Q: What does AM05 give for NiMo3B3 in Cmcm, orthorhombic (remark: doubtful: it includes the strain energy of another functional's geometry)?
A: The E_f is -0.58 eV per atom.

Task: estimate the PBEsol result for a SrFCl(11-20) slab in P63/mmc, hexagonal (film 6.2 angstroms in thickness).
Answer: specific surface energy 0.61 J m⁻²

Q: What does vdW-DF-C09 give for a Cu5Ni2(100) slab in C2/m, monoclinic (film 12.4 angstroms in thickness)?
A: The work function is 4.56 eV.

Task: estimate the PBE result for a Cd3F2Br4(100) slab in I4/mmm, tetragonal (film 16.2 angstroms in thickness).
Answer: specific surface energy 0.07 J m⁻²

Q: What does LDA give for a RhMnP4(110) slab in P2/m, monoclinic (film 7.3 angstroms in thickness) (remark: doubtful)?
A: The work function is 5.24 eV.

Q: What does PBE give for the Vac_{Cd}^{×} defect (next to 1 S and 3 Se) in Cd3S2Se in P3m1, trigonal (periodic cell with 24 atoms) (remark: doubtful: the moment doesn't fit the electron count, so bands are partly filled on this k-mesh)?
A: The total spin magnetic moment of the cell is 0.775 μB and the max. atomic spin moment ms is 0.107 μB.

Task: estimate the PBE+D3(BJ) result for a sheet of WTaS4 in Cm, monoclinic (thickness of 2 layers).
Answer: cleavage energy 0.60 J m⁻²

Task: estimate the PBE result for the S_{P} defect in Pb2PF in R-3m, rhombohedral (25% S doping) (remark: doubtful).
Answer: electronic DOS in a window of about ±0.4 eV centered on the Fermi energy 0.199 states/eV per atom

Q: What does PBEsol give for the Vac_{S}^{×} defect (6-fold site) in a sheet of Ta2LiS4 (periodic cell with 28 atoms)?
A: The electronic DOS in a window of about ±0.4 eV centered on the Fermi energy is 0.383 states/eV per atom.

Q: What does PBEsol give for the In_{Ga}^{×} defect (site 2 of 3) in Ga3InO6 in R3, rhombohedral (periodic cell with 40 atoms)?
A: The average nearest-neighbor outward relaxation at the defect site is 0.113 Å and the largest atomic shift in the host crystal is 0.155 Å.

Task: estimate the PBE result for a B1 scandium nitride(001) slab (film 4.5 angstroms in thickness).
Answer: specific surface energy 1.16 J m⁻²

Measurements on BN (cubic, F-43m) find an electron affinity of -0.3 eV.
Q: What does HSE06@PBE give for the (11-20) surface of w-BN in P63mc (6.4 Å film)?
A: The E_vac − E_CBM is 2.29 eV.

Q: What does HSE06 give for a beta-zinc pyrovanadate(110) slab (film 10.1 angstroms in thickness)?
A: The calculated VBM–CBM gap is 3.84 eV.

Experiment gives GeI2 (P-6m2) a volume of 32.94 Å³/atom (diffraction).
Q: What does LDA give for GeI2 in R-3m?
A: The atomic volume is 33.3 Å^3/atom.

Q: What does PBE give for GaAlSc2O6 in R3, rhombohedral?
A: The hole effective mass (harmonic mean over directions) is 1.820 m₀ and the ΔH_mix relative to ScAlO3 (R-3) and ScGaO3 (R-3) is 1.483 meV atom⁻¹.

Task: estimate the PBEsol result for the H_{C} defect (next to 4 Nb and 2 Ta) in Nb3TaC4 in C2/m, monoclinic (12.5% H doping).
Answer: electronic DOS in a window of about ±0.4 eV centered on the Fermi energy 0.353 states/eV per atom